Simulation summary

- MgHf3As4 (Pm-3m): vdW-DF3-opt1 K$_{0}$ 117 GPa
- RuTiV$_{2}$ (Immm): HSE12s theoretical VBM–CBM gap 0.0 eV
- AlCuTi$_{2}$ (Pmmm): r2SCAN cell parameter a 2.906 Å, b-axis length 3.868 Å, c-axis length 5.337 Å, density 5.156 g/cm³, average nearest-neighbor distance 2.637 Å
- BY (R$\bar{3}$m): OFR2 volume per atom 17 Å³ per atom
- CaCd2PdPt (Cmcm): HSE06 E$_{f}$ -0.6 eV atom⁻¹
- CuC$_{4}$N$_{2}$H$_{4}$Cl$_{2}$ (C2/m): r2SCAN+D3(BJ) (remark: without LO-TO splitting) maximum zone-center phonon frequency (no LO-TO splitting) 3240 cm-1
- Co (Pm$\bar{3}$n): PET-OMat-S (machine-learned potential) volume per atom 11 Å³ per atom; vs expt.: Co (Fm-3m): volume = 11.17 Å³/atom (diffraction)
- BFCl2 (Cmcm), at 3 GPa: HSE06+D3 theoretical VBM–CBM gap 6.5 eV
- Ba$_{2}$CdH$_{6}$ (Fm$\bar{3}$m), lattice fixed to that of Ba$_{2}$MgH$_{6}$: r2SCAN+D3(BJ) (remark: without LO-TO splitting) maximum zone-center phonon frequency (no LO-TO splitting) 1259 cm-1
- BeGeSb$_{2}$ (I$\bar{4}$2d): HSE06 theoretical VBM–CBM gap 0.6 eV
- AlInMg$_{4}$Pt$_{2}$ (P$\bar{6}$m2): PBEsol density of states within about 0.2 eV of the Fermi energy 0.316 states/eV per atom
- Ba2SrAg (P4mm): vdW-DF3-opt2 volume per atom 43 Å³ per atom